{"formula": "zinc-blende SnC", "xc": "DFT-r2SCAN", "Hill shear modulus [GPa]": 92.58, "VRH-averaged elastic modulus E [GPa]": 226.5, "single-crystal elastic constant C11 [GPa]": 216.1, "single-crystal elastic constant C12 [GPa]": 96.60, "single-crystal elastic constant C44 [GPa]": 124.2}
{"formula": "ScIn₃O₆", "sg": "R3, no. 146", "xc": "SevenNet-l3i5 (machine-learned potential)", "Hill shear modulus [GPa]": 61.15, "VRH-averaged elastic modulus E [GPa]": 162.2, "single-crystal elastic constant C11 [GPa]": 259.4, "single-crystal elastic constant C12 [GPa]": 136.3, "single-crystal elastic constant C13 [GPa]": 105.8, "single-crystal elastic constant C33 [GPa]": 205.7}
{"formula": "BaSeO3", "sg": "P21/m", "case": "on the lattice of SrSeO3", "xc": "DFT-PBEsol", "Hill shear modulus [GPa]": 35.67, "VRH-averaged elastic modulus E [GPa]": 94.51, "VRH Poisson's ratio": 0.325, "vL (polycrystal) [km s⁻¹]": 4.853, "transverse elastic wave velocity in the polycrystal [km s⁻¹]": 2.473}
{"formula": "HfS₂", "sg": "Fd-3m, no. 227", "xc": "DFT-r2SCAN", "Hill shear modulus [GPa]": 33.30, "VRH-averaged elastic modulus E [GPa]": 81.57, "single-crystal elastic constant C11 [GPa]": 81.41, "single-crystal elastic constant C12 [GPa]": 33.41, "single-crystal elastic constant C44 [GPa]": 41.47}
{"formula": "In3GaS4", "sg": "Cm", "xc": "PET-OMAD-S+D3(BJ) (machine-learned potential)", "Hill shear modulus [GPa]": 20.11, "VRH-averaged elastic modulus E [GPa]": 51.34}
{"formula": "Al₂Ca", "sg": "I4/mmm, no. 139", "experiment": "Al2Ca (Fd-3m): Young's modulus 85.5 GPa (nanoindentation)", "xc": "PET-OMAD-S (machine-learned potential)", "Hill shear modulus [GPa]": 19.63, "VRH-averaged elastic modulus E [GPa]": 51.28, "single-crystal elastic constant C11 [GPa]": 52.93, "single-crystal elastic constant C12 [GPa]": 32.58, "single-crystal elastic constant C13 [GPa]": 41.10, "single-crystal elastic constant C33 [GPa]": 73.75}
{"formula": "tetragonal CoLa₂O₄", "sg": "I4/mmm, no. 139", "xc": "CHGNet 0.3.0 (machine-learned potential)", "Hill shear modulus [GPa]": 35.25, "VRH-averaged elastic modulus E [GPa]": 95.32, "single-crystal elastic constant C11 [GPa]": 166.5, "single-crystal elastic constant C12 [GPa]": 112.1, "single-crystal elastic constant C13 [GPa]": 66.37, "single-crystal elastic constant C33 [GPa]": 154.3}
{"formula": "rock-salt YN", "xc": "DFT-PBEsol", "Hill shear modulus [GPa]": 130.5, "VRH-averaged elastic modulus E [GPa]": 312.6, "single-crystal elastic constant C11 [GPa]": 353.1, "single-crystal elastic constant C12 [GPa]": 81.94, "single-crystal elastic constant C44 [GPa]": 127.3, "VRH Poisson's ratio": 0.198}
{"formula": "Al₇P₂As₅", "sg": "R3m, no. 160", "xc": "PET-OMAD-S (machine-learned potential)", "Hill shear modulus [GPa]": 37.60, "VRH-averaged elastic modulus E [GPa]": 95.99, "single-crystal elastic constant C11 [GPa]": 129.8, "single-crystal elastic constant C12 [GPa]": 46.63, "single-crystal elastic constant C13 [GPa]": 38.21, "single-crystal elastic constant C33 [GPa]": 138.3}
{"formula": "SrSi₂", "sg": "P-3m1, no. 164", "xc": "PET-OMAD-S (machine-learned potential)", "Hill shear modulus [GPa]": 31.32, "VRH-averaged elastic modulus E [GPa]": 78.97, "single-crystal elastic constant C11 [GPa]": 117.2, "single-crystal elastic constant C12 [GPa]": 48.75, "single-crystal elastic constant C13 [GPa]": 34.57, "single-crystal elastic constant C33 [GPa]": 59.66}
{"formula": "GaRhHf₂", "sg": "Pmmm, no. 47", "xc": "PET-OMat-S (machine-learned potential)", "Hill shear modulus [GPa]": 28.36, "VRH-averaged elastic modulus E [GPa]": 79.59, "VRH Poisson's ratio": 0.403, "vL (polycrystal) [km s⁻¹]": 3.778, "transverse elastic wave velocity in the polycrystal [km s⁻¹]": 1.520, "ΘD (elastic) [K]": 195.9}
{"formula": "Bi₂CoLi₆", "sg": "P-62m, no. 189", "xc": "PET-OMat-S (machine-learned potential)", "Hill shear modulus [GPa]": 13.96, "VRH-averaged elastic modulus E [GPa]": 35.25, "single-crystal elastic constant C11 [GPa]": 53.09, "single-crystal elastic constant C12 [GPa]": 23.07, "single-crystal elastic constant C13 [GPa]": -0.57, "single-crystal elastic constant C33 [GPa]": 72.60}